First-principles data

Compound; Symmetry; Case; experiment; Method; Remark; Result
CuNbNiRu; Pmmm; -; -; MACE-MPA-0 (machine-learned potential); -; formation energy -0.2 eV per atom
2H-TaTe2; P6_3/mmc; -; TaTe2 (C2/m): band gap 0 eV (metallic, no gap); vdW-DF2; -; calculated band gap 0.0 eV
PRhTa; P-62m; -; -; DFT-r2SCAN; -; "lattice constant a 6.238 Å; lattice constant c 3.791 Å; density 12.27 g/cm³; mean distance to the nearest neighbour 2.395 Å"
InPd3; Pmm2; -; -; PET-OMAD-S (machine-learned potential); -; volume 16 Å³ per atom
ordered CdS0.25Se0.75; Pm; +1.6% equibiaxial strain in (001); -; DFT-r2SCAN; -; lowest optical phonon at the zone centre (negative if imaginary) 36.71 cm⁻¹
BiF6InV; P3; -; -; mBJ; -; largest spin moment on one atom 2.765 μB
STe2; Fmmm; -; -; r²SCAN+D3(BJ); doubtful: the k-mesh, or the interpolation on it, may be too coarse; "lattice constant a 6.111 Å; lattice constant b 6.296 Å; lattice constant c 9.122 Å"
CuRu4Ta3; Pmmm; +4.5% uniaxial deformation along [001]; -; DFT-HSE06; -; calculated band gap 0.0 eV
AlAs3In5P3; P3m1; -; -; DFT-PBEsol; -; "transverse speed of sound in a polycrystal 2.517 km/s; elastic Debye temperature 282.7 K"
AgAuF8Na2; Fmmm; -; -; r²SCAN+D3(BJ); -; "hole mass (harmonic mean over directions) 2.495 m_e; highest zone-centre vibration of the computed cell 583.5 cm⁻¹; energy of mixing from NaAgF4 and NaAuF4 in the I4/mcm structure 1.044 meV/atom"
Ga3VZr2; R-3m; -; -; DFT-r2SCAN; -; magnetic moment 0.2 μB per atom
Ba2CaSiO5; P-42m; -; -; DFT-r2SCAN; -; highest zone-centre vibration of the computed cell 881.5 cm⁻¹
Zr3C2; P-3m1; +1.5% biaxial strain in the (11-20) plane; -; DFT-r2SCAN; -; "density of states within about 0.2 eV of the Fermi level 0.509 states/eV per atom; energy relative to the unstrained cell 6.515 meV/atom; mean in-plane stress, positive in tension 4.336 GPa"
CoFe2; C2/m; -; -; DFT-r2SCAN; -; volume 12 Å³ per atom
MgPb5Te7Zn; R3m; keeping the MgCd5ZnTe7 lattice; -; HSEsol; -; calculated band gap 0.5 eV
Ti2Co; I4/mcm; -; Ti2Co (Fd-3m): volume 12.70 Å³/atom (diffraction); r²SCAN+SOC; -; volume 15 Å³ per atom
AlCdN3Si; P2_1; +1.5% equibiaxial strain in (100); -; PBEsol+D3(BJ); -; calculated band gap 2.0 eV
O6Sc2Sr3; I4/mmm; -; -; SevenNet-0 (machine-learned potential); -; formation energy -3.1 eV per atom
In2AlP3; P-3m1; -; -; vdW-DF3-opt2; -; volume 19 Å³ per atom
Ge5SiN8; F-43m; -1.5% biaxial strain in the (111) plane; -; PET-OMat-S (machine-learned potential); -; "mean lattice thermal conductivity at 300 K 43.53 W/(m K); lattice thermal conductivity across the c axis at 300 K 43.23 W/(m K); lattice thermal conductivity along the c axis at 300 K 44.12 W/(m K); mean lattice thermal conductivity at 300 K with a single isotope of each element 46.34 W/(m K)"
ordered In0.75Ga0.25Sb; P-4m2; -; -; r²SCAN+SOC; -; formation energy -0.2 eV per atom
BBaCu2P; I4mm; -; -; SevenNet-l3i5 (machine-learned potential); without LO-TO splitting; highest zone-center phonon 366 cm⁻¹
MnPd5; P-62m; -; -; HISS; not the ground state; bulk modulus 147 GPa
La3P2S; P-3m1; -; -; MACE-MPA-0 (machine-learned potential); without LO-TO splitting; highest zone-center phonon 254 cm⁻¹